First-principles data

EAM (force field) gives Co3Pd in Imm2 a V/N of 12.2 Å3/atom.
DFT (PBEsol) gives La6P3As2Bi in C2/m a V/N of 28.6 Å3/atom.
r2SCAN meta-GGA predicts that Li2GeTe3 in Imm2 has a formation energy of -0.61 eV/atom.
r2SCAN+SOC predicts that Ba2PtCu in R3m (-2.25% biaxial strain parallel to (0001)) has a V/N of 35.6 Å3/atom.
r2SCAN meta-GGA gives Sn4SiCGe4 in P1 (at a pressure of 2 GPa) a cell length a of 5.735 Å, a lattice constant b of 6.927 Å, a lattice constant c of 7.003 Å, a mass density of 5.744 g/cm³, a mean nearest-neighbour distance of 2.287 Å and a shortest C–neighbor distance in the first coordination shell of 1.887 Å.
DFT-LDA predicts that orthorhombic germanium monosulfide (remark: doubtful: it relaxed to a cell whose proportions differ from the given one's by over 8%) has an electron band mass of 0.19 m_0.
MACE-MPA-0 (machine-learned potential) gives antiperovskite Sr3SnO (-2% biaxial strain parallel to (001)) a V/N of 26.7 Å3/atom.
CAM-B3LYP predicts that Zn4O3Se in I-42m has a calculated smallest direct gap of 4.757 eV.
MS1 predicts that GaSb in Pa-3 (-0.8% biaxial strain in the (111) plane) has a DOS near E_F (about ±0.4 eV) of 0.178 states/eV per atom.
SevenNet-l3i5 (machine-learned potential) predicts that Ba2GaO4 in I4/mmm has a frequency of the lowest Γ-point optical mode (negative values denote imaginary frequencies) of 85.87 cm^-1.
HSE06 hybrid DFT predicts that CdZnPbO4 in P2/m has a calculated band gap of 1.32 eV.
Measurements on unstrained CoFe (Pm-3m) find a volume of 11.66 Å³/atom (diffraction). PET-OMat-S (machine-learned potential) predicts that CoFe in C2/m (+1.5% biaxial strain parallel to (001)) has a V/N of 10.7 Å3/atom.